GGA-PBEsol gives intermetallic Sc₆Co₃RuNi₂ in I4mm, tetragonal a volume of 15.0 Å³/atom. r²SCAN gives CrCu₃Te₄ (chromium copper telluride) in P4̄3m, cubic a volume of 26.1 Å³/atom. PET-OMAD-S (machine-learned potential) predicts that Zn₂NH in R3̄m, rhombohedral has a volume of 9.6 Å³/atom. HSE gives intermetallic TaVNbRu in P4mm, tetragonal a volume of 15.5 Å³/atom. optB88-vdW gives TiGeO₄ in I4̄m2, tetragonal (-1.2% biaxial strain in the (110) plane) a volume of 11.2 Å³/atom. GGA-PBEsol gives K₂CdHgSb₂ (potassium cadmium mercury antimonide) in P6̄m2, hexagonal a volume of 33.8 Å³/atom. GGA-PBEsol gives PtAu5 in Cmmm a volume of 16.6 Å³/atom. PET-OMAD-S (machine-learned potential) predicts that wurtzite GaP in P63mc (+1.2% biaxial strain in the (10-10) plane) has a volume of 20.4 Å³/atom. Experimentally, unstrained GaP (F-43m) has a volume of 20.24 Å³/atom (diffraction).